Computed values

Measurements on CrN (Fm-3m) find a formation enthalpy of -117.88 kJ/mol (298 K). Calculations on CrN in P63mc with GGA-PBEsol yield a formation energy per atom of -0.75 eV per atom.
When Ag (cubic, Fm-3m) is measured, the density is 10.49 g/cm³. Calculations on Ag in I4/mmm with r²SCAN yield a crystallographic density Dx of 10.27 g cm⁻³, a mean nearest-neighbour distance of 2.834 Å, a lattice constant a of 3.358 Å, a unit-cell parameter c of 3.093 Å and an average Ag-site bond length (10 nearest neighbors) of 2.885 Å.
Calculations on CoCrRhSe4 in Cm (FM configuration) with GGA-PBEsol yield a maximum spin magnetic moment on a single atom of 2.467 Bohr magnetons, a density of states within about 0.4 eV of the Fermi energy of 0.675 states/eV per atom and a spin polarization near EF of 13.69 %.
Calculations on Mo4Au3O12 in Im-3 (biaxially strained by -1% in the (001) plane) with r²SCAN yield a crystallographic density Dx of 8.677 g cm⁻³, a mean nearest-neighbour distance of 2.007 Å, a min. Au–1NN distance of 2.262 Å, a distance from gold to the furthest atom in its first coordination sphere of 2.280 Å and an out-of-plane strain normal to (001) of 0.582 %.
With vdW-DF3-opt1, we obtain for C4H8N2O3 in P21 a hole effective mass mh* harmonically averaged over directions of 2.440 m0.
Calculations on ZnNbF6 in Fm-3m (biaxially strained by -0.5% in the (001) plane) with r²SCAN yield a strain energy Es of 0.749 meV atom⁻¹ and an average in-plane stress (tensile positive) of -1.157 GPa.
Experimentally, NbCoSn (F-43m) has a volume of 17.53 Å³/atom (diffraction). With SevenNet-0 (machine-learned potential), we obtain for NbCoSn in P-62m (remark: doubtful: it relaxed to a cell whose proportions differ from the given one's by over 8%) a cell volume per atom of 16.4 Å^3/atom.
Calculations on MgAu4In2 in I4/mmm with N12 yield a formation energy per atom of -0.12 eV per atom.
With SevenNet-0 (machine-learned potential), we obtain for AgCo2GaTe4 in I-42m (remark: not the ground state; without LO-TO splitting) a highest Γ-point phonon frequency of 217 1/cm.
With GGA-PBEsol, we obtain for Ba2SrAlO in P4/mmm a density of states within about 0.2 eV of the Fermi energy of 0.723 states/eV per atom, a shear modulus (VRH average) of 22.44 GPa, a Hill-averaged Young's modulus of 56.34 GPa, an elastic stiffness coefficient c11 of 65.11 GPa, an elastic stiffness coefficient c12 of 16.03 GPa and an elastic stiffness coefficient c13 of 29.59 GPa.
Calculations on Cd4SSe2Te in I-4m2 with PET-MAD-S 1.6 (machine-learned potential) (remark: without LO-TO splitting) yield a highest Γ-point phonon frequency of 206 1/cm.
Experimentally, FeAs (Pnma) has a band gap of 0 eV (metallic, no gap). With HSE, we obtain for FeAs in I41md a computed bandgap of 0.00 eV.